Computed values

Calculations on BiInSe₂ in No. 166 with r2SCAN+rVV10 yield a volume of 28.5 Å³/atom.

With r2SCAN+rVV10, from the Fermi surface, we obtain for SSeTe₃Zr₃ in No. 166 a mean plasma frequency of 2.24 eV.

Calculations on vanadium pentoxide (V₂O₅) in No. 129 with r2SCAN+U yield a volume of 12.8 Å³/atom. When V2O5 (Pmmn) is measured, the volume is 12.65 Å³/atom (diffraction).

Calculations on K2CuP in Cmcm with HSEsol yield a formation energy of -0.39 eV/atom.

With r2SCAN, we obtain for HfHg in No. 74 a formation energy of -0.04 eV/atom.

Calculations on CaFe₆P₄ in No. 38 with r2SCAN yield a largest atomic moment of 2.62 μB, a magnetisation of 0.49 T, a size of the spin polarisation at Fermi level of 37 % and a lead of parallel spins over the best other order of -71 meV per magnetic atom.

With r2SCAN+D4, we obtain for BrFHg₄O₂ in No. 2 a formation energy of -0.65 eV/atom.

Calculations on NaLuTiO4 in P4/nmm with HSE06 yield a formation energy of -3.05 eV/atom.